LuMn4Cu3O12 (Im-3): calculated and measured properties

Lattice constant a
- lab: 7.241 Å (295 K, neutron or synchrotron X-ray diffraction)
- calculated, r²SCAN: 7.245 Å
- calculated, PBE+U: 7.388 Å